Calculated properties

formula, symmetry, system, theory, result, measured
WNi₉Pt₂, #71, -, DFT (r2SCAN), volumetric mass density 12.88 g/cm^3; E_hull (compound itself excluded from the hull) 43 meV per atom; cohesive energy 5.15 eV/atom; N(EF) 1.03 per eV per atom, -
olivine-type Ca₂SnS₄, -, -, DFT (r2SCAN), volumetric mass density 2.90 g/cm^3; E_hull (compound itself excluded from the hull) 1 meV per atom; cohesive energy 4.35 eV/atom, "density 2.9256 g/cm³ (orthorhombic, calculated from X-ray cell)"
InGa₂Sb₃, #9, -, r2SCAN+rVV10, enthalpy of formation -0.20 eV/atom, -
TaMo₃N₆, #193, -, DFT (r2SCAN), volumetric mass density 8.28 g/cm^3; E_hull (compound itself excluded from the hull) -23 meV per atom; cohesive energy 6.11 eV/atom; N(EF) 0.20 per eV per atom, -
GeI2, P63/m, -, hybrid DFT (HSE06), computed Eg^dir 1.20 eV, GeI2 (P-3m1): band gap 2.59 eV (optical measurement)
KTl₃Cl₄, #229, -, r2SCAN+rVV10, computed band gap Eg 2.48 eV, -
Tl7TcP8O16F16, C2/m, -, r2SCAN+rVV10, enthalpy of formation -2.20 eV/atom, -
pyrochlore AgSbO₃, -, elements: metals, DFT (r2SCAN), lowest antisite pair formation energy 4.95 eV, -
Na₂Ir₃O₉, #63, -, DFT (r2SCAN), enthalpy of formation -1.01 eV/atom, -
Sr7Cu16ZnO24, Pm, -, r2SCAN+U, maximum atomic magnetic moment μ_max 0.60 μ_B; μ_0M_s 0.00 T; magnetic energy difference ΔE = E_other − EFM (lowest-energy other order) -161 meV per magnetic atom, -
CaHfN₂, #129, -, "HSE06 with spin-orbit coupling where it matters, averaged at 300 K, over all directions", average hole effective mass (HSE06) 0.72 mₑ, -
Hf6Pd2CuAl3, R-3m, interstitial N, DFT (r2SCAN), binding energy for single-N insertion 4.51 eV; ΔV on adding one N atom -0.6 Å³; change in the cell's net magnetic moment due to a single nitrogen interstitial 0.00 μ_B, -
CuAl₂SnSiAs₅, #1, neutral Cu vacancy, r2SCAN with the RPA's correction, copper vacancy energy E_vac with the random-phase approximation (RPA) correction 1.19 eV, -
LaGe₃, #63, -, DFT (r2SCAN), shear modulus 45 GPa; E-modulus 111 GPa, -
GdCu11(PO4)4, Pm, -, DFT (r2SCAN), volumetric mass density 5.07 g/cm^3; E_hull (compound itself excluded from the hull) 160 meV per atom; cohesive energy 4.77 eV/atom, -
AlCr₂O₅, #63, (110) surface plane, RPBE, RPBE Ead(OH) 0.23 eV, -